Crystal & Symmetry & Case & Method & Remark & Result & lab value \\
\hline
In2NP & R3m & - & DFT (LDA) & - & electronic density of states near the Fermi level (within about 0.4 eV) 0.118 states/eV per atom & - \\
GaNi2Sb & Pmn21, No. 31 & (100)-oriented surface, 7.3 Å film & DFT (PBEsol) & - & electronic density of states near the Fermi level (within about 0.2 eV) 0.748 states/eV per atom & - \\
VNb2HfC4 & R3m, No. 160 & (11-20)-oriented surface, 7.9 Å film & DFT (r2SCAN) & - & work function 3.65 eV & - \\
NbWMoS6 & Cm & - & PBE+D3(BJ) & - & mean interlayer spacing ⟨d⟩ 5.869 angstrom & - \\
Sn3GeO8 & P2, No. 3 & Sn-site In (In_Sn) (site 1 of 3), 1 in 6 & DFT (PBEsol) & - & unit-cell parameter a 4.655 angstrom; lattice parameter b 5.687 angstrom; c-axis length 5.181 angstrom; mean dopant-site bond length (CN = 6) 2.153 angstrom; relative variation of the volume per atom 1.497 % & - \\
HfVO4 & Cmmm & - & HSEsol & - & net magnetization 0.17 Bohr magnetons per atom & - \\
Cs2NaCoF6 & R-3m & - & PBE0 & - & maximum local spin moment 3.309 μ_B & - \\
ZnAgTi2 & P4/mmm, No. 123 & (110)-oriented surface, 8.0 Å film & DFT (PBEsol) & - & net magnetization 0.41 Bohr magnetons per atom & - \\
GeSi2N4 & Pm, No. 6 & - & DFT (LDA) & doubtful: it includes the strain energy of another functional's geometry & ΔH_f -1.02 eV atom⁻¹ & - \\
wurtzite indium monophosphide & P63mc, No. 186 & - & PET-MAD-S 1.6 (machine-learned potential) & - & cell volume per atom 25.7 Å³ per atom & InP (F-43m): volume = 25.41 Å³/atom (diffraction) \\
γ-indium(II) selenide & - & isolated sheet, 1 layer & DFT (LDA) & - & CBM effective mass 0.17 mₑ & - \\
TiSSe & P3m1, No. 156 & isolated sheet, 5 layers & PBE+D3(BJ) & - & mean nearest-neighbor separation 2.451 angstrom; out-of-plane distance between the outermost atoms 26.08 angstrom; mean interlayer spacing ⟨d⟩ 5.770 angstrom & - \\
silver gallate & P3m1, No. 156 & - & DFT (PBE) & - & average band velocity magnitude at E_F 1.324 10⁵ m/s & - \\
CdMgS2 & P3m1, No. 156 & (11-20)-oriented surface, 8.2 Å film & DFT (LDA) & - & ionisation energy 6.45 eV & - \\
LuAl3O6 & R3 & neutral Al vacancy (site 2 of 3), 40-atom cell & DFT (PBEsol) & - & average nearest-neighbor outward relaxation at the defect site 0.162 angstrom; maximum atomic displacement in the host lattice 0.461 angstrom & - \\
Bi2InSbTe3Se3 & - & neutral Sb-on-Bi antisite (next to 4 Se and 2 Te) in a sheet, 20-atom cell, from the pure elements & r²SCAN+D3(BJ) & doubtful: it includes the strain energy of another functional's geometry & ΔE_f 0.44 eV & - \\
LaFeO3 & R-3c & - & PBE+U & - & electronic density of states near the Fermi level (within about 0.4 eV) 0.057 states/eV per atom; spin polarization near the Fermi level -5.03 %; maximum local spin moment 4.220 μ_B & LaFeO3 (Pnma): ordered moment = 4 μB (for Fe, 290 K, neutron powder diffraction) \\
W3SeS5 & - & isolated sheet & SCAN & - & ΔH_f -0.78 eV atom⁻¹ & - \\
In5NAs4 & R3m, No. 160 & (11-20)-oriented surface, 8.5 Å film & DFT (LDA) & - & ionisation energy 5.16 eV & - \\
SnCs2ICl5 & I4mm, No. 107 & - & DFT (PBE) & - & crystallographic density D_x 3.416 g/cm3; mean nearest-neighbor separation 2.834 angstrom; unit-cell parameter a 7.925 angstrom; c-axis length 10.66 angstrom; mean nearest-neighbour distance of I 2.857 angstrom; mean nearest-neighbour distance of Cl 2.488 angstrom & - \\
ZnMg3Te4 & P-43m, No. 215 & - & DFT (PBE) & - & unit-cell parameter a 6.428 angstrom & - \\
B3NP2 & Imm2, No. 44 & (100)-oriented surface, 6.0 Å film & DFT (PBEsol) & - & calculated minimum vertical band gap 1.157 eV & - \\
C15 ZrMo2 & Fd-3m & Nb substituting for Mo, 25% Nb & DFT (r2SCAN) & - & unit-cell parameter a 7.661 angstrom; mean dopant-site bond length (CN = 6) 2.726 angstrom; relative variation of the volume per atom 2.369 % & - \\
AgAuCuSn & P3m1 & (11-20) surface, 4.2 Å film & DFT (r2SCAN) & doubtful: the k-mesh, or the interpolation on it, may be too coarse & electronic density of states near the Fermi level (within about 0.2 eV) 0.336 states/eV per atom & - \\